| Formula | Symmetry | Method | Volume [Å³/atom] | expt. |
|---|---|---|---|---|
| IrPt3Si2 | Pmn21 | r2SCAN | 15.1 | - |
| YPd5In | Cmmm | r2SCAN | 16.9 | - |
| Pb18Ti5TeO36 | Cm, #8 | r2SCAN+rVV10 | 15.5 | - |
| Al2SeS2 | Cc, #9 | r2SCAN+rVV10 | 22.4 | - |
| VO | Pmmn, #59 | r2SCAN | 9.7 | VO (Fm-3m): volume = 8.74 Å³/atom (diffraction) |
| Ge2As2Te5 | P-3m1 | rev-vdW-DF2 | 27.5 | - |
| CsMgMnSbO6 | P-1, #2 | PBEsol | 15.0 | - |
| IrMoO6 | P21/c, #14 | r2SCAN | 12.7 | - |
| K2AuHgC8 | P-6m2, #187 | r2SCAN | 17.4 | - |
| V5B12 | C2/m, #12 | r2SCAN | 7.7 | - |
| In3AsSe3 | Cm, #8 | HSEsol | 29.0 | - |
| PtCuAl4 | P4/mmm, #123 | r2SCAN | 16.5 | - |